Calculated properties

LDA run on YVO4 in P4/nbm finished: calculated smallest direct gap = 2.140 eV [experiment: YVO4 (I41/amd): band gap = 3.78 eV (optical absorption)]
MN15 run on Ag₂MgO₂Se₂Sr₂ in I4/mmm finished: calculated smallest direct gap = 3.399 eV